Computed values

Task: estimate the r²SCAN result for Ba3ZnON2 in P4/mmm.
Answer: calculated VBM–CBM gap 0.67 eV

Task: estimate the DD-r²SCANH with spin-orbit coupling result for Sr(NO3)2 in Pa-3.
Answer: calculated VBM–CBM gap 8.90 eV

Task: estimate the DD-RSH-CAM with spin-orbit coupling result for Ca₃GaAs₃ in Pnma.
Answer: calculated VBM–CBM gap 1.05 eV

When Mg3N2 (Ia-3) is measured, the band gap is 2.8 eV.
Task: estimate the evGW0 result for trimagnesium dinitride in Ia-3.
Answer: calculated VBM–CBM gap 3.44 eV

Q: What does HSE06 give for ScSbO₄ in C2/c?
A: The calculated VBM–CBM gap is 4.51 eV.

Task: estimate the r²SCAN+rVV10 result for rubidium tetraselenotungstate in Pnma.
Answer: calculated VBM–CBM gap 1.55 eV

Q: What does r²SCAN+rVV10 give for Zr₅In₃Si in P6₃/mcm?
A: The calculated VBM–CBM gap is 0.00 eV.

Experimentally, Cu2ZnSiS4 (wurtz-stannite, Pmn21) has a band gap of 2.97 eV (300 K, indirect).
Task: estimate the DD-r²SCANH with spin-orbit coupling result for wurtzite-kesterite CZSiS.
Answer: calculated VBM–CBM gap 3.25 eV

Task: estimate the r²SCAN result for CaNi5Zn7 in Imm2.
Answer: calculated VBM–CBM gap 0.00 eV

In experiments on SrSnO3 (Pnma), the band gap is 4.0 eV (approximate value).
Task: estimate the DD-r²SCANH with spin-orbit coupling result for perovskite strontium tin oxide in Pnma.
Answer: calculated VBM–CBM gap 4.73 eV

As measured, W2B (I4/mcm) has a band gap of 0 eV (a metal, no gap).
Task: estimate the GGA-PBEsol result for tungsten hemiboride in I4/mcm.
Answer: calculated VBM–CBM gap 0.00 eV

Task: estimate the r²SCAN+rVV10 result for NaLa₂Se₃ in P-3m1.
Answer: calculated VBM–CBM gap 0.00 eV

Task: estimate the r²SCAN+rVV10 result for BaLaZnTe₃ in Pnma.
Answer: calculated VBM–CBM gap 0.00 eV

Task: estimate the DD-r²SCANH with spin-orbit coupling result for ordered Mg₀.₅Cd₀.₅S in P-4m2.
Answer: calculated VBM–CBM gap 3.92 eV

Q: What does r²SCAN+rVV10 give for Zr₅Sb₃S in P6₃/mcm?
A: The calculated VBM–CBM gap is 0.00 eV.

When In0.5Ga1.5O3 (alloy, monoclinic beta-Ga2O3 type (dominant), C2/m) is measured, the band gap is 4.55 eV (film).
Q: What does DD-RSH-CAM with spin-orbit coupling give for ordered In₀.₅Ga₁.₅O₃ in P-1?
A: The calculated VBM–CBM gap is 5.24 eV.

Q: What does HSE06 give for Lu₃AlO₆ in R-3?
A: The calculated VBM–CBM gap is 6.09 eV.

Task: estimate the r²SCAN result for Rb₃GeS₃ in C2/m.
Answer: calculated VBM–CBM gap 2.73 eV

As measured, ZnTa2O6 (Pbcn) has a band gap of 4.36 eV.
Task: estimate the HSE06 result for trirutile zinc tantalate.
Answer: calculated VBM–CBM gap 4.51 eV

Task: estimate the r²SCAN result for Sc₂ZnGa₅ in P4/mmm.
Answer: calculated VBM–CBM gap 0.00 eV

Q: What does HSE06 give for Mg₄ScAl₃Cr₄S₁₆ in P2/m?
A: The calculated VBM–CBM gap is 2.73 eV.

Q: What does r²SCAN give for La₄Zn₂O in I4/mmm?
A: The calculated VBM–CBM gap is 0.00 eV.

Q: What does HSE06 give for Sn2O3 in P21/c?
A: The calculated VBM–CBM gap is 2.58 eV.

In experiments on Ba2BiNbO6 (double perovskite, R-3), the band gap is 2.8 eV (film, 300 K, UV-vis-NIR absorption).
Task: estimate the r²SCAN result for Ba₂BiNbO₆ in R-3.
Answer: calculated VBM–CBM gap 2.44 eV

Task: estimate the HSE06 result for La₂PdI₂ in R-3m.
Answer: calculated VBM–CBM gap 0.00 eV

Q: What does an optimally tuned hybrid with spin-orbit coupling give for Al₂GeTe in I-42d?
A: The calculated VBM–CBM gap is 1.60 eV.

Q: What does DD-r²SCANH with spin-orbit coupling give for ordered Sr₀.₅Ca₀.₅S in P4/mmm?
A: The calculated VBM–CBM gap is 4.21 eV.

Task: estimate the HSE06 result for Ba₂CoO₄ in Pnma.
Answer: calculated VBM–CBM gap 3.19 eV

Q: What does r²SCAN give for Ni₆O₇ in R-3?
A: The calculated VBM–CBM gap is 0.00 eV.

Task: estimate the HSE06 result for AgV₃O₈ in C2/m.
Answer: calculated VBM–CBM gap 1.12 eV

Task: estimate the HSE06 result for MgScAlO4 in C2/m.
Answer: calculated VBM–CBM gap 6.06 eV

Q: What does r²SCAN+rVV10 give for Ca₂Mg(CO₃)₃ in P31c?
A: The calculated VBM–CBM gap is 5.32 eV.